Simulation summary

| compound | space group | case | theory | volume [A^3/atom] | experimental value |
|---|---|---|---|---|---|
| SrTl | Pm-3m | - | r2SCAN | 34 | volume = 32.92 Å³/atom (diffraction) |
| L10 CuNi | P4/mmm | - | PBE | 11 | - |
| GeS (germanium(II) sulfide) | R3m | - | rev-vdW-DF2 | 20 | GeS (Pnma): volume = 20.48 Å³/atom (diffraction) |
| AsBiGa2 | P3m1 | +2% uniaxial strain along [1-100] | PBE | 29 | - |
| Mg2O3Zn | Immm | +3% biaxial strain in the (001) plane | PBEsol | 10 | - |
| Ag2Si2Sr | I4/mmm | - | revPBE | 21 | volume = 20.11 Å³/atom (diffraction) |
| PbSeSnTe | P3m1 | - | LDA | 37 | - |
| cubic calcium titanium oxide | - | started as Cmmm | SevenNet-l3i5 (machine-learned potential) | 12 | CaTiO3 (Pnma): volume = 11.18 Å³/atom (diffraction) |
| MnMgC2O6 | R-3 | - | PBE | 10 | - |
| Al6N8SiZn | Pm | +1.5% biaxial strain in the (010) plane | PET-OMat-S (machine-learned potential) | 11 | - |
| ordered Ge0.75Si0.25 | P63mc | - | PBEsol | 22 | - |
| ordered In0.75Al0.25P | Pm | - | LAK | 25 | - |
| ordered Cd0.5Zn0.5Se0.5Te0.5 | P3m1 | +1.5% biaxial strain in the (11-20) plane | PBE | 30 | - |
| AuCuGe2 | Pmn21 | - | PBE | 18 | - |
| TiWS2Te2 | P-6m2 | at 1 GPa | rev-vdW-DF2 | 21 | - |
| BaCuF4 | Cmc21 | +3% biaxial strain in the (001) plane | PBE | 16 | unstrained BaCuF4 (Cmc21): volume = 14.46 Å³/atom (diffraction) |
| ordered In0.5Ga0.5N | R3m | - | TPSS | 14 | - |
| CaCu5-type Cu5Y | - | - | PBEsol | 14 | volume = 14.76 Å³/atom (diffraction) |
| cuprite (dicopper oxide) | - | +3% uniaxial strain along [110] | PBE | 14 | unstrained Cu2O (Pn-3m): volume = 12.97 Å³/atom (diffraction) |
| KMgYN2 | P-4m2 | at 3 GPa | PET-OMAD-S (machine-learned potential) | 20 | - |
| delta′-dititanium nitride | I41/amd | - | LDA | 12 | volume = 12.58 Å³/atom (diffraction) |
| C3NbTa2 | C2/m | C2/m order | PBE | 11 | - |
| ordered InAs0.75Sb0.25 | Amm2 | - | PBEsol | 30 | - |
| AgCuNiSn | Pmm2 | +1.5% uniaxial strain along [001] | PET-OMat-S (machine-learned potential) | 16 | - |
| As3GaIn2 | Imm2 | - | PBEsol+D3 | 26 | - |
| Mg2TiSiO6 | R3 | - | PET-MAD-S 1.6 (machine-learned potential) | 9 | - |
| LiNi6O13Ti2 | R-3 | - | PBE+U | 11 | - |
| Dy2Fe2PtSi5 | Ibam | - | PBE | 16 | - |
| AlLu2O6Sc | P4/mmm | - | PBE | 11 | - |
| ordered ZnS0.5Se0.375Te0.125 | P3m1 | - | PBE | 23 | - |
| Ag2Hg | P63/mmc | - | PET-OMAD-S (machine-learned potential) | 18 | - |
| Bi2CdPb | P-4m2 | - | PBE | 31 | - |